[PBEsol] ordered Ga₀.₅Al₀.₅N, (110)-cut slab, ~10 Å slab cut parallel to {100} of the cubic parent structure, with B occupying the outermost Al sites: DOS near EF (about ±0.2 eV) = 0.093 states/eV per atom
[rSCAN] NbSTe (space group R3m), sheet, 2 layers (remark: doubtful): E_vac − EF = 5.1 eV
[LDA] Se8 Sn3 Zr1 (space group P3̄m1): volume per atom = 24 Å³/atom
[PBE0@PBE] CsCaBr3 (space group P63/mmc), (10-10) surface, 6.7 Å film: calculated direct gap Eg,dir = 6.632 eV
[r2SCAN] Al1 Cu2 Ni1 (space group F4̄3m), (110) surface, 6.0 Å thick film: DOS near EF (about ±0.2 eV) = 0.475 states/eV per atom
[PBE] cubic ruthenium ditelluride, (001) surface, 9.7 Å thick film: surface energy per unit area = 0.8 J m-2
[PBEsol] C1 Si3 (space group P3m1): cell length a = 3.361 Å, c lattice constant = 5.924 Å
[HSE06@PBE] Al1 As4 Ga1 In2 (space group Cm), (010) surface, 10.5 Å thick film: ionization energy = 5.4 eV
[r2SCAN] LiNbO₃ (lithium metaniobate) (space group C2/m): volume per atom = 12 Å³/atom; vs experiment: LiNbO3 (R3c): volume = 10.62 Å³/atom (300 K, diffraction)
[PBE+D3(BJ)] Hf1 Pt1 S1 Se3 (space group Cm): me* = 0.49 m₀
[r2SCAN] Cr1 N3 Ti2 (space group Immm), (001) surface, 17.5 Å thick film: calculated band gap Eg = 0.0 eV
[PET-OMAD-S (machine-learned potential)] C1 V2 (space group Pbcn), (010) surface, 8.6 Å thick film: surface energy per unit area = 3.5 J m-2